| formula | space group | system | theory | result | experiment |
|---|---|---|---|---|---|
| Ca1 In2 Sb4 Sn1 | I-4, No. 82 | - | r2SCAN | theoretical density 4.83 g cm⁻³; ΔE vs. competing phases 130 meV per atom | - |
| F6 Mn1 Nb1 | P-1, No. 2 | - | r2SCAN+U+rVV10 | mean atomic volume 13.7 Å3/atom | F6 Mn1 Nb1 (R-3): volume 15.07 Å³/atom (4 K, diffraction) |
| Co1 Li2 O3 | C2/m, No. 12 | - | r2SCAN+U | mean atomic volume 8.2 Å3/atom | - |
| Br1 F5 Pb1 Sn2 | Cm, No. 8 | - | r2SCAN+rVV10 | mean atomic volume 18.3 Å3/atom | - |
| LiCo2S2 | P4mm | - | r2SCAN | mean atomic volume 16.1 Å3/atom | - |
| Ta3WC3 | P4/nmm | - | r2SCAN | theoretical density 15.25 g cm⁻³; ΔE vs. competing phases -5 meV per atom; crystal binding energy relative to isolated atoms 8.41 eV per atom; D(E_F) 0.25 per eV per atom | - |
| Cs3 Ni1 O4 | P-1, No. 2 | - | r2SCAN+U | theoretical density 4.83 g cm⁻³; ΔE vs. competing phases 35 meV per atom; D(E_F) 0.32 per eV per atom | - |
| C2 N1 S4 | P1, No. 1 | ISPIN = 1 | r2SCAN+D4 | ΔH_f 0.37 eV per atom | - |
| ordered Mg0.5Zn0.5TiO3 | R3, No. 146 | compare: mixture | PBEsol against the same mixture | ΔE vs. competing-phase mixture (PBEsol) 4 meV per atom | - |
| B2 C6 Nb4 Ta3 | P-6m2, No. 187 | - | r2SCAN | ΔH_f -0.64 eV per atom | - |
| B1 Ga2 H12 Li3 | P2/c, No. 13 | - | r2SCAN | theoretical smallest direct band-gap energy E_g,dir 5.79 eV | - |
| Gd2CS | R-3m | - | PBE | theoretical density 7.53 g cm⁻³; ΔE vs. competing phases -49 meV per atom; crystal binding energy relative to isolated atoms 5.81 eV per atom; D(E_F) 0.06 per eV per atom | - |